{"formula": "chalcopyrite cadmium germanium arsenide(211) surface", "sg": "I-42d", "xc": "r2SCAN+rVV10", "E_surf [J/m2]": 0.8}
{"formula": "LaFe4Si2", "sg": "P63/mmc", "xc": "r2SCAN", "largest atom-resolved magnetic moment [μB]": 2.55, "magnetisation μ0M [T]": 0.95, "magnitude of the spin polarisation P at the Fermi energy [%]": 10, "ferromagnetic stabilization energy relative to the lowest competing magnetic order [meV per magnetic atom]": 5}
{"formula": "Ti4Cr2InSn", "sg": "P-4m2", "xc": "r2SCAN", "calculated band gap [eV]": 0.0}
{"formula": "Sc2CBr2", "sg": "P-3m1", "xc": "r2SCAN", "volume [Å3/atom]": 21}
{"formula": "V2O5", "sg": "Cmm2", "case": "element: Li", "xc": "r2SCAN", "theoretical specific capacity for lithium insertion [mAh/g]": 142}
{"formula": "V3As2Se3", "sg": "Pm", "xc": "r2SCAN+rVV10", "theoretical density [g cm⁻³]": 5.79, "energy relative to competing phases [meV per atom]": 40, "cohesive energy of the solid [eV per atom]": 4.41, "DOS at EF [per eV per atom]": 0.24}
{"formula": "PbHf2O2", "sg": "I4/mmm", "xc": "r2SCAN", "theoretical density [g cm⁻³]": 12.50, "energy relative to competing phases [meV per atom]": 124, "cohesive energy of the solid [eV per atom]": 6.45, "DOS at EF [per eV per atom]": 0.39}
{"formula": "CrMo5Te8", "sg": "P1", "xc": "r2SCAN+rVV10", "largest atom-resolved magnetic moment [μB]": 2.76, "magnetisation μ0M [T]": 0.07, "magnitude of the spin polarisation P at the Fermi energy [%]": 31, "ferromagnetic stabilization energy relative to the lowest competing magnetic order [meV per magnetic atom]": 7}
{"formula": "LiScBeP2", "sg": "P3m1", "xc": "r2SCAN", "shear modulus [GPa]": 66, "Young's modulus (Y) [GPa]": 159}
{"formula": "NaFe4In5Mo6O32", "sg": "P1", "xc": "r2SCAN+U", "largest atom-resolved magnetic moment [μB]": 3.90, "magnetisation μ0M [T]": 0.00, "ferromagnetic stabilization energy relative to the lowest competing magnetic order [meV per magnetic atom]": -152}
{"formula": "SrCr2Te4", "sg": "Imma", "xc": "HSE06", "calculated band gap [eV]": 0.2}
{"formula": "AgAlO2", "sg": "P63/mmc", "xc": "HSE06", "calculated band gap [eV]": 2.9, "lab value": "AgAlO2 (Pna21): band gap 2.95 eV (powder)"}